{"formula": "MnFe₂Ni₉", "sg": "Cmmm, orthorhombic", "case": "(100) biaxial strain, ε = +3%", "xc": "GGA-PBEsol", "volume per atom [Å³ per atom]": 11.1}
{"formula": "Cu3Au-type AuAg₃", "xc": "PET-OMAD-S (machine-learned potential)", "volume per atom [Å³ per atom]": 16.6}
{"formula": "BaCaHf₂O₆", "sg": "Pm, monoclinic", "case": "+0.75% strain applied along the [010] axis", "xc": "PET-MAD-S 1.6 (machine-learned potential)", "volume per atom [Å³ per atom]": 14.3}
{"formula": "PdCuNiSn", "sg": "F-43m, cubic", "case": "at a pressure of 2.5 GPa", "xc": "GGA-PBEsol", "volume per atom [Å³ per atom]": 14.0}
{"formula": "TiCo", "sg": "R-3m", "xc": "MACE-MPA-0 (machine-learned potential)", "volume per atom [Å³ per atom]": 13.4}
{"formula": "bulk Janus 3R-MoSSe", "case": "at a pressure of 2 GPa", "xc": "LDA", "volume per atom [Å³ per atom]": 17.5}
{"formula": "tetragonal WO3", "sg": "P4/ncc", "xc": "PET-MAD-S 1.6 (machine-learned potential)", "volume per atom [Å³ per atom]": 13.6, "measured": "volume 13.74 Å³/atom (diffraction)"}
{"formula": "Ga2B2N3As", "sg": "Pmm2", "case": "at 2 GPa", "xc": "rVV10", "volume per atom [Å³ per atom]": 13.9}
{"formula": "TaSi₄C₅", "sg": "R3m, rhombohedral", "xc": "GGA-PBEsol", "volume per atom [Å³ per atom]": 11.1}
{"formula": "ZrTi₃Si₈", "sg": "Amm2, orthorhombic", "xc": "PET-MAD-S 1.6 (machine-learned potential)", "volume per atom [Å³ per atom]": 14.8}
{"formula": "Cs₂LiAsI₆", "sg": "P4/mmm, tetragonal", "case": "(001) biaxial strain, ε = +1%", "xc": "PET-MAD-S 1.6 (machine-learned potential)", "volume per atom [Å³ per atom]": 40.9}
{"formula": "Zn₂SeTe", "sg": "R3m, rhombohedral", "case": "(0001) biaxial strain, ε = -1%", "xc": "GGA-PBE", "volume per atom [Å³ per atom]": 26.2}